Within r²SCAN+rVV10, a 2D sheet of Sb$_2$Se$_3$ (Pnma) (thickness of 3 layers) is found to have an ionization energy of 5.16 eV. When Sb2Se3 (orthorhombic, Pbnm setting, Pnma) is measured, the ionisation energy is 5.13 eV ((100) face, XPS valence band edge and secondary electron cut-off). Within PBE+rVV10L, a 2D sheet of WSeTe (P$\bar{3}$m1) (thickness of 2 layers) (remark: doubtful) is found to have an ionization energy of 5.35 eV. A 2D sheet of InS (C2/m) (1 layer thick) was studied in DFT (LDA), where its ionization energy equals 5.87 eV. A 2D sheet of GeSSe (P3m1) (1 layer thick) was studied in DFT (r2SCAN) (remark: doubtful), where its ionization energy equals 5.85 eV.